Compound, Space group, Case, Method, Heat of formation [eV per atom], experiment
Zr4CuS8, P3m1, -, r²SCAN, -1.64, -
Al2TaHf3C2, P3m1, -, r²SCAN, -0.72, -
Al2MnSi, P42nm, -, r²SCAN, -0.11, -
RaAu2Bi4, P42/mnm, -, r²SCAN+rVV10, -0.31, -
Pt6Ni5V, Cmmm, -, r²SCAN, -0.26, -
Au2Sr, Imma, -, r²SCAN, -0.79, -
GeAsSe, Pnna, -, r²SCAN+D4, -0.21, -
inverse spinel magnesium ferrite, Imma, -, r²SCAN+U, -2.11, "MgFe2O4 (magnesioferrite, Fd-3m): formation enthalpy = -1441.5 kJ/mol (298.15 K)"
TiSc2As2, P4/nmm, no spin, r²SCAN, -1.30, -
NaAu2Al2, P4/nmm, -, r²SCAN, -0.41, -
Zn2CdMg2S5, Cm, -, r²SCAN, -1.20, -
Zr15CoO32, P1, -, PBE0, -3.39, -
Ga2Ta5C3, R-3m, -, r²SCAN, -0.61, -
D022 niobium trialuminide, -, -, r²SCAN, -0.48, -
Ir2SrGe2, I4/mmm, -, PBEsol, -0.66, -
Hf8Zn7AgF48, P-1, -, PBE0, -3.36, -
B2 CdAu, Pm-3m, -, r²SCAN, -0.21, formation enthalpy = -37.8 kJ/mol
Fe3MnCa2Sr2O12, Pm, -, r²SCAN+U, -2.29, -
Li13Sn5, P-3m1, -, r²SCAN+rVV10, -0.44, -
TiRh4In3, Im-3m, -, r²SCAN, -0.60, -
Ti2Sc2O7, Fd-3m, -, HSE06, -3.36, -
VGa12In8La11O48, C2, -, r²SCANh, -2.68, -
ZnO (zinc(II) oxide), -, -, r²SCAN+rVV10, -1.66, "formation enthalpy = -350.5 kJ/mol, or -1.816 eV/atom (wurtzite, 298.15 K)"
Sc4SeS4, Cm, -, r²SCAN+rVV10, -2.17, -
Cd2Mg2Te3S, C2, -, r²SCAN+rVV10, -0.86, -
Rh3Sn, Pm-3m, no spin, r²SCAN, -0.24, -
Ru2Ba3LiO9, Cmcm, -, r²SCAN, -2.15, -
InAg6Li12, R-3, -, r²SCAN, -0.17, -
SnHgAg2TeSe3, P1, -, HSE06+D3, -0.24, -
ZnMg2O3, P-3m1, -, r²SCAN+U, -2.57, -
Hf2ZrIrN, Cmcm, -, r²SCAN+rVV10, -1.32, -
GaTaO4 (gallium tantalate), Pnc2, -, r²SCAN, -2.66, -